In the lab, unstrained LuS (Fm-3m) shows a volume of 18.85 Å³/atom (diffraction). With DFT (PBEsol), we obtain for rocksalt lutetium monosulfide ((110)-plane biaxial strain: -2%) an atomic volume of 18.3 A^3/atom. Calculations on Sc2GeSb2S7 in P-3m1, trigonal with DFT-LDA yield an enthalpy of formation of -1.03 eV atom⁻¹. Calculations on hexagonal cadmium(II) selenide (+1.6% biaxial (11-20) strain at constant perpendicular cell length) with DFT (PBE) yield an elastic strain energy of 4.630 meV per atom and an average in-plane stress (tensile positive) of 1.502 GPa. With PBE+D3(BJ), we obtain for MoSSe in P-6m2 (-0.8% biaxial strain in the (0001) plane) a strain perpendicular to the (0001) plane of 0.300 %. As measured, FeCo2In (Fm-3m) at ambient pressure has a volume of 11.67 Å³/atom (diffraction). With DFT (PBE), we obtain for Heusler FeCo2In (at 6 GPa) an atomic volume of 12.9 A^3/atom. Calculations on Heusler TaRu2Al in Fm-3m with PET-OMat-S (machine-learned potential) yield an enthalpy of formation of -0.72 eV atom⁻¹. Calculations on Mn2SeTe in C222, orthorhombic with DFT-LDA yield a net magnetization of 0.00 Bohr magnetons per atom. In the lab, LiCl (Fm-3m) shows a highest zone-centre phonon of 201 cm⁻¹ (film, far-infrared transmission). Calculations on LiCl in P63mc with PBE+D3 (remark: without LO-TO splitting) yield an ω_max(Γ) of 388 cm⁻¹. Calculations on CSi3 in P3m1, trigonal ((0001)-plane biaxial strain: +1%) with DFT-LDA yield a density of states N(E) averaged over approximately E_F ± 0.2 eV of 0.163 states/eV per atom. Calculations on HfPtS2Se2 in Pm, monoclinic (uniaxially strained by -3% along [010]) with r2SCAN+rVV10 yield an elastic strain energy of 9.233 meV per atom and an applied uniaxial stress (σ > 0 for tension) of -4.472 GPa. Calculations on Ti5Nb2N7 in C2/m, monoclinic (C2/m ordering, 33% unlike pairs) with DFT (PBEsol) yield a computed band gap E_g of 0.00 eV. With DFT (PBE), we obtain for Si5CGe4 in R3m, rhombohedral (+3% biaxial (0001) strain at constant perpendicular cell length) a density of states N(E) averaged over approximately E_F ± 0.2 eV of 0.069 states/eV per atom, an elastic strain energy of 20.69 meV per atom and an average in-plane stress (tensile positive) of 5.264 GPa. With DFT (PBE), we obtain for TaNb2TiCo8 in P3m1 (+1.5% uniaxial strain along [0001]) an a-axis lattice constant of 4.734 Å, a c of 7.818 Å, a ρ of 9.697 g cm⁻³, an average nearest-neighbor distance of 2.489 Å, a shortest center-to-vertex distance in the Ti coordination polyhedron of 2.774 Å and a d_max from Ti to its first coordination shell of 2.903 Å. Calculations on Ni4GeSi3 in P2_1, monoclinic ((001)-plane biaxial strain: -4.5%) with DFT (PBEsol) yield an atomic volume of 11.8 A^3/atom. Calculations on Mg2Zn4S5Se in P3m1 with revPBE (remark: doubtful: it includes the strain energy of another functional's geometry) yield an enthalpy of formation of -0.93 eV atom⁻¹. With WC, we obtain for Pb4As2O in I4/mmm, tetragonal a computed band gap E_g of 0.00 eV.